We ran PBEsol on orthorhombic titanium monosilicide (Cmmm, No. 65) and found that its lowest optical phonon at the zone centre (negative if imaginary) is 149.2 cm⁻¹.
When anti-Ruddlesden-Popper Ca$_4$Sb$_2$O (I4/mmm, No. 139) ((001) plane strained biaxially by -2%) is calculated with PBE+D4, the energy relative to the unstrained cell is 7.788 meV/atom and the mean in-plane stress, positive in tension is -2.607 GPa.
We ran Vashishta (force field) on coesite (SiO2) (C2/c) (-3% biaxial strain in the (001) plane) and found that its volume is 11.3 Å³/atom. When unstrained SiO2 (C2/c) is measured, the volume is 11.45 Å³/atom (diffraction).
When FePt2Ni (P4/mmm) is calculated with PET-OMat-S (machine-learned potential), the volume is 13.2 Å³/atom.